| Compound | Space group | System | Method | Remark | Theoretical band-gap energy [eV] | expt. |
|---|---|---|---|---|---|---|
| InMnF3 | Ama2 | - | PBEsol | not the ground state | 1.5 | - |
| Sc2InAlN4 | P4/mmm | (110) face, 4.4 Å slab | HSE06 | - | 1.5 | - |
| YCuO3 | Pbcm | (010) surface, 6.1 Å film | GW (G0W0 from r2SCAN) | - | 2.6 | - |
| MoSeTe | Imm2 | 2D slab, 1-layer | HSE06 | - | 1.6 | - |
| lanthanum diselenide (LaSe2) | Immm | (100) face, 8.6 Å slab | HSE06 | - | 1.6 | LaSe2 (P21/c): band gap 1.06 eV (film, optical transmission) |
| MgZnIn2As2Se2 | Pm | - | CAM-B3LYP | - | 3.6 | - |
| Ca3Y | P4/nmm | - | HISS | - | 0.0 | - |
| BaSrIn4P4 | P2/m | - | r2SCAN | - | 0.4 | - |
| Zr4Sn2CN | P-3m1 | (11-20) surface, 8.3 Å film | r2SCAN | - | 0.0 | - |
| MnAuZn2 | I-4m2 | - | HSE12s | - | 0.0 | - |
| CsK2At3 | P-3m1 | (10-10) surface, 9.0 Å film | MS-PBEl | - | 2.8 | - |
| Ag5Al3 | C2/m | (100) face, 13.9 Å slab | r2SCAN | - | 0.0 | - |